Calculated properties

crystal  space group  theory  result  observed
CrF9K2Ni2  P4mm  DFT-PBE  total magnetic moment per atom 0.00 μ_B/atom  -
CoCrFe2O6  R3  DFT-HSE06  computed smallest direct gap 2.77 eV; crystal density 5.54 g cm⁻³  -
ordered Pd3Cd0.5Zn0.5  P4/mmm  DFT-r2SCAN  shear modulus 43 GPa; elastic modulus 119 GPa  -
CsAgZnS2  Cmme  r²SCAN+rVV10  formation energy from the elements -0.93 eV/atom  -
BaCuFeO5Y  P4mm  r²SCAN+U  formation energy from the elements -2.49 eV/atom  -
CuEuFSe  P4/nmm  r²SCAN+rVV10  total magnetic moment per atom 1.75 μ_B/atom  -
Bi5Dy3Ti  Pbcm  r²SCAN+rVV10  formation energy from the elements -0.67 eV/atom  -
B2Ho4O9  P1  DFT-PBE  V/N 12.7 Å^3/atom  -
CsF5Tl4  I-4  DFT-HSE06  computed electronic band gap 3.51 eV  -
HgO  Pm-3m  DFT-HSE06  computed electronic band gap 0.00 eV  HgO (Pnma): band gap = 2.2 eV (at an unstated temperature)
ITe3Zr2  Pm  r²SCAN+rVV10  crystal density 6.12 g cm⁻³; energy above the lowest-energy combination of other phases 32 meV per atom; crystal binding energy relative to isolated atoms 4.53 eV/atom; electronic density of states at the Fermi level N(EF) 0.46 per eV per atom  -
InTe2Y  R-3m  DFT-r2SCAN  formation energy from the elements -1.16 eV/atom  -